rhombohedral CaK2Sb4O12 (R-3) by r²SCAN => cell volume per atom 14.4 Å³ per atom
rhombohedral YKS2 (R-3m) by r²SCAN => cell volume per atom 25.9 Å³ per atom; vs expt.: volume 25.54 Å³/atom (293 K, diffraction)
rhombohedral ULaSe2 (R-3m) by r²SCAN => cell volume per atom 27.2 Å³ per atom
PaON (P4/nmm) by r²SCAN+D4 => cell volume per atom 13.1 Å³ per atom
cubic ZnCo2V (Fm-3m) by r²SCAN => cell volume per atom 11.7 Å³ per atom
hexagonal Ti5Si3 (P63/mcm) by r²SCAN => cell volume per atom 15.3 Å³ per atom; vs expt.: volume 15.57 Å³/atom (diffraction)
KNdCuO3 (C2/m) by r²SCAN => cell volume per atom 15.0 Å³ per atom
monoclinic ScBaF5 (C2/c) by r²SCAN => cell volume per atom 13.6 Å³ per atom